Compound & Space group & Case & Theory & Volume [Å³ per atom] & experiment \\
\hline
L12 Pt3In & - & - & DFT (PBEsol) & 15.9 & volume = 15.86 Å³/atom (diffraction) \\
wurtzite LiI & - & ε_biax = -0.75% in the (0001) plane & DFT (PBEsol) & 31.6 & unstrained LiI (Fm-3m): volume = 27.00 Å³/atom (diffraction) \\
BaGaBO3Cl2 & P63/m, no. 176 & - & DFT (PBEsol) & 16.4 & - \\
HfSnC2 & Cm, no. 8 & - & PET-OMAD-S+D3(BJ) (machine-learned potential) & 15.4 & - \\